First-principles data

Q: What does HSE give for NiGa$_{2}$Se$_{4}$ (space group P-42m, #111) (remark: doubtful: the run may have ended in a false, metastable or unconverged electronic or spin state; without LO-TO splitting)?
A: The top optical phonon is 312 cm⁻¹.

Q: What does BEEF-vdW give for AlBrI$_{2}$ (space group P-1, #2) (remark: without LO-TO splitting)?
A: The top optical phonon is 421 cm⁻¹.

Task: estimate the PET-MAD-S 1.6 (machine-learned potential) result for Zr$_{2}$ZnGa$_{3}$ (space group R-3m, #166) (remark: without LO-TO splitting).
Answer: top optical phonon 293 cm⁻¹

Task: estimate the PET-OMat-S+D3(BJ) (machine-learned potential) result for Ga$_{2}$IBr (space group C2/m, #12) (remark: without LO-TO splitting).
Answer: top optical phonon 315 cm⁻¹

Q: What does r²SCAN give for SiGe5 (space group P63mc) (remark: without LO-TO splitting)?
A: The top optical phonon is 396 cm⁻¹.

Q: What does AM05 give for NiAs-type aluminum arsenide (uniaxial ε_[0001] = +2%, ε$_{⊥}$ = 0) (remark: without LO-TO splitting)?
A: The top optical phonon is 360 cm⁻¹.
When unstrained AlAs (zinc blende, F-43m) is measured, the highest zone-centre phonon is 363 cm⁻¹ (Raman).

Q: What does MACE-MPA-0 (machine-learned potential) give for CaTaO$_{3}$ (space group R3c, #161) (remark: without LO-TO splitting)?
A: The top optical phonon is 645 cm⁻¹.

Q: What does GGA-PBEsol give for Cd2CoSn (space group P63/mmc) (remark: without LO-TO splitting)?
A: The top optical phonon is 218 cm⁻¹.

Q: What does GGA-PBEsol give for Sc3Ni2Zn (space group P4/mmm) (-1.2% biaxial strain in the (100) plane) (remark: without LO-TO splitting)?
A: The top optical phonon is 279 cm⁻¹.

Task: estimate the HSE result for Ta$_{2}$Pt$_{3}$ (space group I4/mmm, #139) (remark: without LO-TO splitting).
Answer: top optical phonon 187 cm⁻¹

Q: What does GGA-PBEsol give for PbBi$_{2}$SnO$_{6}$ (space group R3, #146) (remark: without LO-TO splitting)?
A: The top optical phonon is 545 cm⁻¹.

Task: estimate the r²SCAN result for Na$_{2}$Rh (space group Fm-3m, #225) (remark: doubtful; without LO-TO splitting).
Answer: top optical phonon 145 cm⁻¹

Task: estimate the PBEsol+D3(BJ) result for Fr2PdH6 (space group Fm-3m) (at 3 GPa) (remark: without LO-TO splitting).
Answer: top optical phonon 1982 cm⁻¹

Task: estimate the PET-OMAD-S (machine-learned potential) result for MgAuP (space group P4/nmm, #129) (remark: without LO-TO splitting).
Answer: top optical phonon 334 cm⁻¹

Task: estimate the PET-MAD-S 1.6 (machine-learned potential) result for Hg$_{2}$Pb$_{2}$AsP$_{2}$Sb (space group C2, #5) (remark: without LO-TO splitting).
Answer: top optical phonon 270 cm⁻¹

Q: What does MACE-MPA-0 (machine-learned potential) give for Rh$_{4}$GaAlSn$_{2}$ (space group Pmmm, #47) (remark: without LO-TO splitting)?
A: The top optical phonon is 258 cm⁻¹.

Q: What does r²SCAN give for B2 CoGa ([001], [110] shear strain component = +4.5%) (remark: without LO-TO splitting)?
A: The top optical phonon is 275 cm⁻¹.

Q: What does r²SCAN give for wurtzite indium antimonide (space group P6$_{3}$mc, #186) (uniaxial ε_[0001] = +1.5%, ε$_{⊥}$ = 0) (remark: without LO-TO splitting)?
A: The top optical phonon is 172 cm⁻¹.
In experiments on unstrained InSb (zincblende, F-43m), the highest zone-centre phonon is 179.6 cm⁻¹ (300 K, polarized micro-Raman).

Q: What does HSEsol give for full-Heusler YPd$_{2}$Sn (10 GPa) (remark: without LO-TO splitting)?
A: The top optical phonon is 200 cm⁻¹.

Q: What does r²SCAN give for lead(II,IV) oxide (Pb$_{3}$O$_{4}$) (space group Pbam, #55) (+1.5% [010] uniaxial strain) (remark: without LO-TO splitting)?
A: The top optical phonon is 512 cm⁻¹.
Experimentally, unstrained Pb3O4 (minium, P42/mbc) has a highest zone-centre phonon of 548 cm⁻¹ (powder, 295 K, micro-Raman).

Q: What does r²SCAN give for Co$_{2}$HfSi$_{2}$ (space group I4/mmm, #139) (+1% (110) biaxial strain) (remark: without LO-TO splitting)?
A: The top optical phonon is 517 cm⁻¹.

Task: estimate the PET-OMAD-S (machine-learned potential) result for Sr$_{2}$PtZn (space group Amm2, #38) (remark: without LO-TO splitting).
Answer: top optical phonon 178 cm⁻¹

Task: estimate the HSE result for YZnGa$_{2}$ (space group P4/mmm, #123) (remark: without LO-TO splitting).
Answer: top optical phonon 212 cm⁻¹

Task: estimate the HSE result for AgGaSeTe (space group Cc, #9) (6 GPa) (remark: without LO-TO splitting).
Answer: top optical phonon 271 cm⁻¹